First-principles data

Calculations on LuFeTe3 (Pm-3m) (on the lattice of LaFeTe3) with PBE yield a density of states within about 0.2 eV of the Fermi energy of 1.276 states/eV per atom, a spin polarization near EF of -49.65 % and a highest spin moment of any atom of 2.435 Bohr magnetons.
With PBE+D3(BJ), we obtain for GeSSe (P3m1) (remark: without LO-TO splitting) an ω_max(Γ) of 373 cm⁻¹.
With LDA, we obtain for AsGaB2N4 (Pm, monoclinic) a heat of formation of -0.39 eV/atom.
With rSCAN, we obtain for a sheet of PbGeCTe (remark: doubtful) a work function of 3.29 eV.
With PBEsol, we obtain for Sc2BiAlO6 (R3, rhombohedral) a CBM effective mass of 0.88 m_0.
Calculations on ordered Sc0.5Ga0.5N (P3m1, trigonal) (under biaxial strain of +3% in the (11-20) plane) with LDA yield a CBM effective mass of 0.20 m_0.
In the lab, unstrained CuCr2Se4 (spinel, Fd-3m) shows an ordered moment of 2.8079 μB (for Cr, 4.2 K, B site). With PBEsol, we obtain for CuCr2Se4 (Fd-3m) (+0.8% uniaxial strain along [001]) a density of states within about 0.4 eV of the Fermi energy of 0.346 states/eV per atom, a spin polarization near EF of 66.99 %, a highest spin moment of any atom of 2.761 Bohr magnetons, an energy difference ΔE with respect to the unstrained lattice of 0.305 meV/atom and a tension-positive uniaxial stress of 0.654 GPa.
With PBE, we obtain for Li2Cu3F6 (C2/m) a magnetic moment of 0.09 μ_B/atom.
Calculations on Al4TeSe2S (P3m1, trigonal) (under biaxial strain of -1.5% in the (0001) plane) with GW (G₀W₀@PBE) yield a calculated band-gap energy of 1.29 eV.
In the lab, Si3N4 (P31c) shows a volume of 10.49 Å³/atom (diffraction). With PBEsol, we obtain for α-silicon nitride (P31c, trigonal) a volume per atom of 10.6 Å³ per atom.
With PBE, we obtain for a nanosheet of SbVC2 (biaxial in-plane strain ε = +2.4%) a calculated lowest direct bandgap of 1.249 eV.
Calculations on Ga2InN3 (R3, rhombohedral) (+0.8% strain applied along the [0001] axis) with HSE06@PBE yield a calculated band-gap energy of 1.86 eV.